Simulation summary

| Crystal | Space group | Case | Functional | Remark | Result | observed |
|---|---|---|---|---|---|---|
| Cs₃KAg₄F₁₂ | P422, tetragonal | - | LAK | - | density of electronic states g(E) within roughly 0.4 eV on either side of the Fermi level 0.262 states/eV per atom | - |
| Mn₂FePd₃Ni₃ | R32, rhombohedral | - | r2SCAN | not the ground state | density 9.278 g/cm³; mean distance to the closest neighbouring atom 2.457 Å; lattice parameter along the a axis 7.220 Å; unit cell dimension c 7.862 Å; average bond length from Fe to its 11 closest atoms 2.605 Å; average bond length from Mn to its 11 closest atoms 2.640 Å | - |
| TaMo8 | I4/mmm | (110) surface, 13.3 Å film | r2SCAN+SOC | - | density of electronic states g(E) within roughly 0.2 eV on either side of the Fermi level 0.708 states/eV per atom | - |
| KLiCu2Br4 | I222 | (001) surface, 8.3 Å film | HSE12s | - | valence band maximum below the vacuum level 6.71 eV | - |
| ScAu4Zn3 | P4/mmm | neutral Sc-on-Zn antisite (site 1 of 3), 32-atom cell, from the pure elements | PET-OMAD-S (machine-learned potential) | - | defect formation enthalpy ΔHf -0.44 eV | - |
| In₃As₂Sb | P3̄m1, trigonal | neutral As-on-In antisite defect (next to 6 As), supercell of 24 atoms | HSE12s | - | density of electronic states g(E) within roughly 0.4 eV on either side of the Fermi level 0.359 states/eV per atom | - |
| NiCu3Al6 | P3m1 | - | PET-OMat-S (machine-learned potential) | - | cell volume per atom 14.5 Å3/atom | - |
| Mg5PdZn2 | Fmmm | Co substituting for Pd, 1 in 8 | r2SCAN | - | density of electronic states g(E) within roughly 0.4 eV on either side of the Fermi level 0.311 states/eV per atom; near-EF spin polarization -2.68 % | - |
| Rb2AgBiCl6 | I4/m | Se substituting for Cl (4-fold site), 1 in 18 | HSE06 | doubtful: it includes the strain energy of another functional's geometry | energy of substitution 2.76 eV | - |
| perovskite bismuth indate | Pna2₁, orthorhombic | - | HSE06 | - | cell volume per atom 14.2 Å3/atom | volume 13.99 Å³/atom (diffraction) |
| TiMoC₂ | R3̄m, rhombohedral | - | r2SCAN | - | density of electronic states g(E) within roughly 0.2 eV on either side of the Fermi level 0.315 states/eV per atom; mean Fermi speed 5.448 10⁵ m/s | - |
| Sc5Ir4Pd | P4/mmm | - | HSE06 | doubtful | density of electronic states g(E) within roughly 0.2 eV on either side of the Fermi level 0.194 states/eV per atom | - |
| NbMoS2Se2 | P3m1 | - | LDA | - | density of electronic states g(E) within roughly 0.4 eV on either side of the Fermi level 0.401 states/eV per atom | - |
| Ag₂Cu(110) surface | P4/nmm, tetragonal | 8.0-Å-thick slab | r2SCAN | - | mean distance to the closest neighbouring atom 2.632 Å; z_max − z_min of the slab's atomic positions 6.191 Å; shortest interatomic distance d_min 2.394 Å | - |
| UNiSb₂(101) surface | P4/nmm, tetragonal | 7.7-Å-thick slab | PBEsol | - | work function φ 4.44 eV | - |
| K4Ag2SbBi | Amm2 | neutral Bi vacancy, 32-atom cell, from the pure elements | MS1 | doubtful: it includes the strain energy of another functional's geometry | defect formation enthalpy ΔHf 2.58 eV | - |
| LiGaSeS | I2₁2₁2₁, orthorhombic | - | PBEsol | - | CBM effective mass 0.28 m0 | - |
| ordered In₀.₈Al₀.₂N | Cm, monoclinic | neutral vacancy on the N sublattice (site 5 of 5), 30-atom supercell, referenced to the pure elements | r2SCAN+D3(BJ)-ATM+SOC | doubtful: it includes the strain energy of another functional's geometry | defect formation enthalpy ΔHf 2.60 eV | - |
| Pd3Cu | P63/mmc | (0001) surface, 8.9 Å film | EAM (force field) | - | surface energy 1.53 J m-2 | - |
| iridium dioxide | P4₂/mnm, tetragonal | substitutional Er on the Ir site, 1 in every 8 substituted | HSE06 | - | density of electronic states g(E) within roughly 0.4 eV on either side of the Fermi level 0.147 states/eV per atom; near-EF spin polarization -52.18 %; net spin magnetization integrated over the cell 8.998 Bohr magnetons; maximum site-projected spin moment 2.958 Bohr magnetons | - |
| WRuNiSi₃ | R3m, rhombohedral | - | MACE-MPA-0 (machine-learned potential) | - | incompressibility 161 GPa | - |
| inverse Heusler Mn₂CoSb | - | neutral Mn-on-Co antisite defect, 32-atom supercell, referenced to the pure elements | r2SCAN | doubtful: the run may have ended in a false, metastable or unconverged electronic or spin state | defect formation enthalpy ΔHf -0.39 eV | - |
| Au₂AgZn(110) surface | P4/mmm, tetragonal | 10.4-Å-thick slab | BEEF-vdW | doubtful | density of electronic states g(E) within roughly 0.2 eV on either side of the Fermi level 0.222 states/eV per atom | - |
| ScRh₃B₄ | P6₃/m, hexagonal | - | r2SCAN+SOC | - | density of electronic states g(E) within roughly 0.4 eV on either side of the Fermi level 0.172 states/eV per atom | - |